DFT results

| Crystal | Symmetry | System | Functional | Remark | Result | lab value |
|---|---|---|---|---|---|---|
| CdAl2SeTe3 | P1 | - | r2SCAN+D3(BJ)-ATM | - | direction-averaged optical dielectric constant 6.763; static refractive index n(0) averaged over directions 2.600 | - |
| ZrTiFe4 | F-43m | - | PBEsol | doubtful; without LO-TO splitting | highest phonon wavenumber at q = 0 (without LO–TO splitting) 378 cm⁻¹ | - |
| ZrV2N | P4/nmm | - | PET-MAD-S 1.6 (machine-learned potential) | without LO-TO splitting | highest phonon wavenumber at q = 0 (without LO–TO splitting) 547 cm⁻¹ | - |
| In2Al4P3Sb3 | P3m1 | - | TPSS | - | electron effective mass m* 0.10 mₑ | - |
| Mo4VRu | P4/mmm | on the lattice of Nb4VRu | PBEsol | - | DOS near EF (about ±0.2 eV) 1.008 states/eV per atom; Drude ħω_p (rms average over x, y and z) 3.921 eV; in-plane Drude plasma frequency 4.301 eV; Drude plasma energy ħω_p along the c axis 3.023 eV; bulk resistivity × MFP, directional mean 11.20 10⁻¹⁶ Ω m²; bulk resistivity × MFP, basal plane 9.259 10⁻¹⁶ Ω m² | - |
| Si5C | Imm2 | at 3 GPa | HSE12s | - | mean atomic volume 15.8 Å³ per atom | - |
| Heusler TiCo2Al | - | -1% uniaxial strain along [110] | LDA | - | DOS near EF (about ±0.2 eV) 0.764 states/eV per atom; average vF 2.491 10⁵ m/s; spin polarisation near the Fermi level 22.14 %; max. atomic spin moment ms 0.377 Bohr magnetons | unstrained TiCo2Al (Fm-3m): ordered moment 0.35 μB (for Co) |
| Li2MgI4 | Cmmm, No. 65 | - | PBEsol | - | mean atomic volume 29.4 Å³ per atom | - |
| GaAl2As3 | I-4m2, No. 119 | at 2 GPa | r²SCAN | without LO-TO splitting | highest phonon wavenumber at q = 0 (without LO–TO splitting) 404 cm⁻¹ | - |
| CdB2GeO6 | R-3, No. 148 | on the lattice of MgB2GeO6 | G0W0+BSE | - | binding energy of the first direct exciton 0.599 eV; BSE refractive index at 589 nm 1.857 | - |
| Nb2Pb | I4/mmm, No. 139 | - | RPA@r2SCAN | - | formation enthalpy 0.04 eV per atom | - |
| Pb3ZnSn2Te6 | Amm2, No. 38 | - | PBEsol | - | minimum optical phonon frequency ω_min at the Γ point (imaginary modes negative) -87.44 cm⁻¹ | - |